{"compound": "hexagonal B2Cd", "space_group": "P6/mmm, No. 191", "method": "HSE06", "density of states within about 0.4 eV of the Fermi level [states/eV per atom]": 0.176}
{"compound": "Nb4Mo", "space_group": "P-1", "method": "r²SCAN", "density of states within about 0.4 eV of the Fermi level [states/eV per atom]": 1.092}
{"compound": "orthorhombic Ni6TaV", "space_group": "Cmmm, No. 65", "method": "SCAN", "density of states within about 0.4 eV of the Fermi level [states/eV per atom]": 0.618}
{"compound": "monoclinic As5Ca4Sn3", "space_group": "Cm, No. 8", "method": "r2SCAN+SOC", "density of states within about 0.4 eV of the Fermi level [states/eV per atom]": 0.345}
{"compound": "Sc9Ni2Pd", "space_group": "Immm", "method": "HSE06", "density of states within about 0.4 eV of the Fermi level [states/eV per atom]": 0.761, "highest zone-centre vibration of the computed cell [cm⁻¹]": 256.8}
{"compound": "orthorhombic Mn2NiRh3Sc2", "space_group": "Fmmm, No. 69", "method": "GGA-PBEsol", "density of states within about 0.4 eV of the Fermi level [states/eV per atom]": 0.514, "spin polarisation near the Fermi level [%]": 11.49, "shear modulus (Hill average) [GPa]": 65.49, "Young's modulus (Hill average) [GPa]": 173.3, "highest zone-centre vibration of the computed cell [cm⁻¹]": 292.3, "largest spin moment on one atom [μB]": 3.696}
{"compound": "TiCrN2", "space_group": "P4/mmm", "method": "BEEF-vdW", "density of states within about 0.4 eV of the Fermi level [states/eV per atom]": 0.374, "spin polarisation near the Fermi level [%]": -7.12, "highest zone-centre vibration of the computed cell [cm⁻¹]": 535.6, "largest spin moment on one atom [μB]": 2.468}
{"compound": "monoclinic GaNb", "space_group": "P21/m, No. 11", "method": "LDA", "density of states within about 0.4 eV of the Fermi level [states/eV per atom]": 0.304}
{"compound": "monoclinic ordered Sr1.5Ca1.5Ag2Zn", "space_group": "C2/m, No. 12", "method": "rev-vdW-DF2", "density of states within about 0.4 eV of the Fermi level [states/eV per atom]": 0.738}
{"compound": "Sc2Al2AsS3", "space_group": "Imm2", "method": "HSE06", "density of states within about 0.4 eV of the Fermi level [states/eV per atom]": 0.425, "highest zone-centre vibration of the computed cell [cm⁻¹]": 309.0, "energy of mixing from Sc4AsS3 and Al4AsS3 in the I4/mmm structure [meV/atom]": 95.99}
{"compound": "theta-MnN", "space_group": "I4/mmm, No. 139", "system": "under biaxial strain of +1.6% in the (001) plane", "measured": "unstrained MnN (theta-MnN, tetragonally distorted NaCl type, I4/mmm): ordered moment 3.3 μB (for Mn, 300 K, neutron powder diffraction)", "method": "r²SCAN", "density of states within about 0.4 eV of the Fermi level [states/eV per atom]": 0.296, "highest zone-centre vibration of the computed cell [cm⁻¹]": 572.1, "largest spin moment on one atom [μB]": 3.484, "energy relative to the unstrained cell [meV/atom]": 5.762, "mean in-plane stress, positive in tension [GPa]": 6.190}
{"compound": "monoclinic ordered In0.25Al0.25Ga0.5P0.25Sb0.75", "space_group": "Cm, No. 8", "method": "rev-vdW-DF2", "density of states within about 0.4 eV of the Fermi level [states/eV per atom]": 0.090, "energy of mixing from InGa3PSb3 and InAl3PSb3 in the R3m structure [meV/atom]": 2.492}